[r2SCAN+rVV10] ZrSnS3Se (P3m1, no. 156), (0001) plane strained biaxially by +0.75%: effective mass of electrons = 0.59 m₀
[DFT-PBEsol] Al3AsSb2 (P3m1, no. 156): effective mass of electrons = 0.10 m₀
[EAM (force field)] TiTa2AlCo8 (P3m1): cell volume per atom = 13.1 Å³/atom
[DFT-PBE] ordered HgS0.5Se0.5 (R3m, no. 160): cell volume per atom = 28.9 Å³/atom
[vdW-DF-C09] h-BN, input structure in space group P63/mmc: cell volume per atom = 8.6 Å³/atom [lab value: volume = 9.04 Å³/atom (diffraction)]
[PET-OMat-S (machine-learned potential)] Pd4Au3Ag2Sn3 (P-3m1, no. 164), (11-20) plane strained biaxially by +2.4%: elastic strain energy = 7.005 meV atom⁻¹, average in-plane stress (tensile positive) = 2.386 GPa
[PET-OMat-S (machine-learned potential)] Ga5AlP6 (P3m1), -0.5% biaxial strain in the (0001) plane: elastic strain energy = 0.550 meV atom⁻¹, average in-plane stress (tensile positive) = -0.889 GPa
[DFT-PBE] FeS (P4/nmm, no. 129), at p = 2 GPa (remark: doubtful): density of states within about 0.2 eV of the Fermi energy = 0.542 states/eV per atom, mean Fermi speed = 3.078 10⁵ m/s
[DFT-PBEsol] HgZnS2 (P3m1), +3% uniaxial strain along [11-20] (remark: without LO-TO splitting): highest phonon wavenumber at q = 0 (without LO–TO splitting) = 322 cm^-1
[MACE-MPA-0 (machine-learned potential)] CdHg5Te6 (P31m): lowest optical phonon frequency at Γ (imaginary shown as negative) = 22.82 cm^-1
[DFT-PBEsol] SrFeNO2 (P4/mmm, no. 123), at p = 2.5 GPa: lattice parameter a = 3.910 Å, lattice constant c = 3.536 Å, D_calc = 5.819 g/cm^3, mean nearest-neighbor separation = 2.017 Å, minimum distance from O to its nearest neighbors = 1.955 Å, distance from oxygen to the furthest atom in its first coordination sphere = 1.955 Å
[rev-vdW-DF2] PbSiP2 (R3m), at 3 GPa: lattice parameter a = 3.683 Å, lattice constant c = 24.59 Å, D_calc = 5.125 g/cm^3, mean nearest-neighbor separation = 2.336 Å, minimum distance from Si to its nearest neighbors = 2.193 Å, distance from silicon to the furthest atom in its first coordination sphere = 2.327 Å